Simulation summary

crystal; symmetry; system; functional; result; measured
AlGaB4N6; Pm; neutral N vacancy (site 3 of 6), 24-atom cell; HSE06; "computed widest gap near the Fermi level 2.433 eV; computed gap between filled and empty levels 0.854 eV; net spin moment of the cell 1 μB; largest spin moment on one atom 0.302 μB"; -
AuCuO; Cmme, #67; -; B3LYP; "computed widest gap near the Fermi level 1.705 eV; computed gap between filled and empty levels 1.705 eV"; -
InGaZnO4; R3m, #160; -; HSE06@PBE; "computed widest gap near the Fermi level 2.872 eV; computed gap between filled and empty levels 2.872 eV"; InGaZnO4 (R-3m): band gap = 3.27 eV (powder, optical gap)
ScAl3N4; P3m1; Si substituting for Al (site 1 of 3), 1 in 12; HSE03; "computed widest gap near the Fermi level 3.710 eV; computed gap between filled and empty levels 0.000 eV; largest spin moment on one atom 0.139 μB"; -
GaAl2N3; P3m1, #156; Al-site Sn (site 2 of 2), substitution level 1/8; PBE+D3(BJ); "computed widest gap near the Fermi level 2.305 eV; computed gap between filled and empty levels 0.000 eV"; GaAl2N3 (alloy, P63mc): band gap = 4.87 eV (film, optical transmittance and reflectance)
GaSb; -; -; r²SCANh; "computed widest gap near the Fermi level 0.652 eV; computed gap between filled and empty levels 0.652 eV"; band gap = 0.68 eV (zinc-blende, direct)
ZrTi3O8; Pm; neutral Ti vacancy (site 1 of 3), 24-atom cell; GGA-PBEsol; "computed widest gap near the Fermi level 2.159 eV; computed gap between filled and empty levels 0.493 eV"; -
Sc2InGaO6; R3; Cd substituting for Ga, 1 in 4; PBE0; "computed widest gap near the Fermi level 4.207 eV; computed gap between filled and empty levels 0.000 eV; net spin moment of the cell 1 μB; largest spin moment on one atom 0.137 μB"; -
Sr8H8Br7Cl; C2/m, #12; middle pair; GGA-PBE; "computed widest gap near the Fermi level 3.877 eV; computed gap between filled and empty levels 3.877 eV"; -
ordered MgS0.5Se0.5; R-3m, #166; neutral Mg self-interstitial, 28 atoms per supercell; HSE06@PBE; computed widest gap near the Fermi level 2.492 eV; -
CdAs2; I4122, #98; -; r²SCAN; "computed widest gap near the Fermi level 0.613 eV; computed gap between filled and empty levels 0.613 eV"; band gap = 1.0 eV (tetragonal)
Ag3SBr; R3, #146; -; LAK; "computed widest gap near the Fermi level 1.294 eV; computed gap between filled and empty levels 1.294 eV"; Ag3SBr (cubic anti-perovskite, Pm-3m): band gap = 0.97 eV (film, photothermal deflection spectroscopy)